Computed values

Crystal & Space group & System & Functional & Remark & Result & measured \\
\hline
Li3Cu & Pm-3m & - & PBEsol & - & D(E) averaged from about 0.4 eV below to about 0.4 eV above EF 0.376 states/eV per atom; isotropic shear modulus μ (Hill approximation) 12.36 GPa; polycrystalline Young's modulus (Hill) 32.33 GPa; highest zone-center phonon frequency of the computed cell 429.1 cm^-1; direction-averaged Drude plasma frequency 6.080 eV; ρ × λ (directional average) 10.76 10⁻¹⁶ Ω m² & - \\
Ge7Si3 & Cm & neutral Si vacancy (site 3 of 3), 30-atom cell, Ge-rich & PBEsol & - & formation energy 2.5 eV & - \\
HfSn2Se6 & C2/m & sheet, 1 layer & HSE06@PBE & - & calculated Eg 1.0 eV & - \\
α-GeSe & Pnma & sheet, 2 layers & rev-vdW-DF2 & - & IP 4.7 eV & GeSe (orthorhombic (GeS-type, Pnma)): ionisation energy 5.47 eV (photoemission) \\
MoWTe4 & Pmn2_1, orthorhombic & sheet, thickness of 2 layers & LDA & - & D(E) averaged from about 0.2 eV below to about 0.2 eV above EF 0.209 states/eV per atom & - \\
MgZn3O4 & P3m1 & (11-20) surface, 4.9 Å film & PET-MAD-S 1.6 (machine-learned potential) & - & γ_surf 1.3 J m⁻² & - \\
NbTaV2S8 & Immm, orthorhombic & - & LDA & - & calculated Eg 0.0 eV & - \\
Si3GeSn2 & Imm2, orthorhombic & (100) surface, H-passivated thin film, t = 6.2 Å & MACE-MPA-0 (machine-learned potential) & - & γ (relative to bulk and molecular H2) 0.196 J m⁻² & - \\
GeSSe & C2 & Si substituting for Ge, 1 in 12 & PW91 & doubtful: it includes the strain energy of another functional's geometry & energy of substitution -0.8 eV & - \\
TiZrGe2Si2 & C2, monoclinic & (100) surface, 4.4 Å thick layer & PBEsol & doubtful: the gap is so narrow that the bands may be crossed or inverted & calculated smallest direct gap 0.027 eV & - \\
SnBaO2 & P2_1/c, monoclinic & - & LDA & doubtful: it includes the strain energy of another functional's geometry & enthalpy of formation -2.3 eV atom⁻¹ & - \\
LaIrGe3 & I4mm & (100) surface, 4.4 Å film & r2SCAN & doubtful & D(E) averaged from about 0.2 eV below to about 0.2 eV above EF 0.619 states/eV per atom & - \\
Mg3SSe2 & P3m1 & (11-20) surface, 6.2 Å film & PBE0@PBE & - & IP 7.0 eV & - \\
CuCo & P-6m2, hexagonal & - & PBEsol & - & elastic constant C12 182.0 GPa; elastic constant C13 104.3 GPa; elastic constant C33 332.1 GPa; elastic constant C44 53.40 GPa; max. atomic spin moment ms 1.592 μB & - \\
KBiO3 & R-3c & (11-20) surface, 6.0 Å film & HSE06@PBE & - & calculated smallest direct gap 1.267 eV & - \\
Ti4S4TeSe3 & P3m1 & sheet, 2 layers & RPBE & - & D(E) averaged from about 0.2 eV below to about 0.2 eV above EF 0.264 states/eV per atom & - \\
karrooite (magnesium dititanate) & Cmcm, orthorhombic & - & PBE & - & enthalpy of formation -3.0 eV atom⁻¹ & formation enthalpy -3.251 eV/atom (298 K, solution calorimetry) \\
AlGaN2 & R3m, rhombohedral & Sn dopant on a Ga site (SnGa), 1/7 substitution & MACE-MPA-0 (machine-learned potential) & - & energy of substitution 1.8 eV & - \\
hafnium disulphide & - & Sb dopant on a S site (SbS) in a sheet, with 4.17% antimony & HSE06 & doubtful & net magnetic moment of the simulation cell (spin only) 1 μB & - \\
Al2AgNi & R-3m, rhombohedral & (11-20) surface, 4.2 Å thick layer & EAM (force field) & - & γ_surf 1.3 J m⁻² & - \\
1T-titanium diselenide & - & sheet, 1 layer thick & optB88-vdW & - & D(E) averaged from about 0.2 eV below to about 0.2 eV above EF 0.235 states/eV per atom & - \\
SiGe & Cm, monoclinic & neutral vacant Ge site (VGe) (site 3 of 5), 30-atom simulation cell & PBE & - & calculated energy of the lowest unoccupied state relative to the highest occupied state 0.000 eV & - \\
hexagonal Rb3Sb & P63/mmc & Ge substituting for Sb, 1 in 6 & PBEsol & - & energy of substitution 2.1 eV & - \\
In2CS & R3m, rhombohedral & (11-20) surface, 3.8 Å thick layer & PBE & - & calculated smallest direct gap 1.478 eV & - \\